Calculated properties

formula, space group, system, theory, remark, result, observed
triclinic BiMoO4(-111) surface, No. 2, -, r²SCAN, -, VBM depth below vacuum 4.80 eV, -
rhombohedral InSiTe3, No. 148, -, DD-RSH-CAM with spin-orbit coupling, -, calculated lowest direct band-to-band transition energy minus band gap in DD-RSH-CAM 0.13 eV, -
hexagonal Nb2Ni3Ga(10-11) surface, No. 194, -, r²SCAN, -, surface energy per unit area 2.41 J m⁻², -
Ca2GeO4, Pnma, -, "r2SCAN, of the electrons alone, at long wavelengths", -, birefringence δ 0.048; optical refractive index 1.735, -
trigonal HfTiN, No. 156, -, r²SCAN, -, atomic volume 14.0 Å³ per atom, -
orthorhombic ZrTi2O, No. 65, -, r²SCAN, -, density 5.69 g cm⁻³; formation energy with respect to competing phases -29 meV per atom; E_coh 6.03 eV per atom; DOS at the Fermi level 0.57 per eV per atom, -
trigonal Ni9In3H2, No. 164, -, r²SCAN, -, atomic volume 11.0 Å³ per atom, -
hexagonal Y3SnN2(10-11) surface, No. 194, -, r²SCAN, -, surface energy per unit area 1.29 J m⁻², -
orthorhombic HoTiFe8Co3(101) surface, No. 44, -, r²SCAN, -, surface energy per unit area 2.18 J m⁻², -
cubic Ti6AuIn, No. 200, -, r²SCAN, -, G 72 GPa; E-modulus 181 GPa, -
tetragonal ThCr2Si2C, No. 123, -, GGA-PBEsol, the magnetic order is undecided, largest site-resolved magnetic moment 0.24 Bohr magnetons; net magnetization 0.00 T; absolute spin polarisation at the Fermi level 0.00 %; energy of the lowest non-ferromagnetic order relative to the ferromagnetic state -2 meV per magnetic atom, -
Zr2Zn, I4/mmm, (001) surface, r²SCAN, -, surface energy per unit area 1.61 J m⁻², -
monoclinic Ba3Pd4As4, No. 12, -, "phonons alone in PBEsol, at 300 K", -, electron mean free path λ (300 K) 2.3 nm, -
orthorhombic SrFeSbO5, No. 55, -, "r2SCAN+U, with HSE06's ε∞", -, static dielectric constant ε0 10.8, -
cubic Y3InC, No. 221, -, r²SCAN, -, atomic volume 23.8 Å³ per atom, -
orthorhombic Ga2GeO5, No. 58, -, Boltzmann equation in r2SCAN, -, "relative coherence contribution to the lattice thermal conductivity at 300 K (BTE, r2SCAN) 18.95 %; ratio of κL in the most conductive direction to that in the least conductive at 300 K (Boltzmann transport, r²SCAN) 1.38; κ_lat along the lowest-conductivity axis (T = 300 K, BTE, r²SCAN) 2.52 W m⁻¹ K⁻¹; mean fractional phonon linewidth ⟨Γ/ω⟩ at T = 300 K from r²SCAN 3.3 %; average lattice thermal conductivity at 300 K (r2SCAN) 3.11 W m⁻¹ K⁻¹", -
Cd2ZnTe3, Cc, -, HSEsol, -, enthalpy of formation -0.55 eV per atom, -
BaSrHfZrO6, F-43m, -, r²SCAN, -, density 6.80 g cm⁻³; formation energy with respect to competing phases 26 meV per atom; E_coh 6.89 eV per atom, -
orthorhombic Gd2Co2Zn(010) surface, No. 71, -, r²SCAN, -, vacuum work function 3.54 eV, -
orthorhombic yttrium manganite, -, -, r2SCAN+U, -, atomic volume 11.4 Å³ per atom, "YMnO3 (P63cm): volume = 12.52 Å³/atom (200 K, diffraction)"
triclinic Sr12Mn6O23, No. 2, -, r2SCAN+U, -, "MFP above which phonons contribute half of κL at 300 K from the Boltzmann transport equation with r²SCAN+U 55.9 nm; four-phonon contribution to the total scattering rate of heat-carrying phonons at 300 K (BTE, r2SCAN+U) 4.0 %", -
delta′-strontium metasilicate, No. 14, -, r²SCAN, -, r2SCAN Boltzmann-transport lattice thermal conductivity κl along the best-conducting direction at 300 K 2.50 W m⁻¹ K⁻¹, -
orthorhombic PrRuO3, No. 62, -, r²SCAN, -, "absolute ratio of negative- to positive-Grüneisen mode contributions to thermal expansion at 300 K, calculated with r²SCAN 0.00 %; r2SCAN full-QHA average linear CTE at 300 K 5.5 ppm/K", -
FeCoSn2, P2/m, (10-1) surface, GGA-PBEsol, -, vacuum work function 4.37 eV, -
monoclinic LiVF4, No. 14, -, r²SCAN, -, enthalpy of formation -3.28 eV per atom, -
hexagonal Th5CoSb3, No. 193, -, r2SCAN+rVV10, -, second-largest principal plasma energy ħω_p as a fraction of the largest 0.51; solar absorptance of a flat surface 44 %; daylight transmittance at a film thickness of 200 nm 0.00 %; −ε1/ε2 at 555 nm 0.00; reflectivity at 555 nm 50 %; reflectance contrast between polarisations at 555 nm 6 points, -
Er2Ni2Cd, P4/mbm, -, linear response in r2SCAN, -, electron-phonon interaction constant λ 0.51, -
pyroxene-type BiGaO3, -, -, "r2SCAN+rVV10, averaged at 300 K", -, avg. mh* 1.61 m₀, -
double perovskite Ca2ScNbO6, -, -, HSE, without LO-TO splitting, top zone-centre optical mode 810 1/cm, -
Tl2DyCl5, Pnma, -, HSE, 4f levels left out, calculated band gap Eg 4.40 eV, -
Hf2AlGe3, Amm2, -, r²SCAN, -, atomic volume 17.6 Å³ per atom, -
orthorhombic Li5AsSe4Br2, No. 38, -, r2SCAN+rVV10, -, total magnetic moment per atom 0.00 μB/atom, -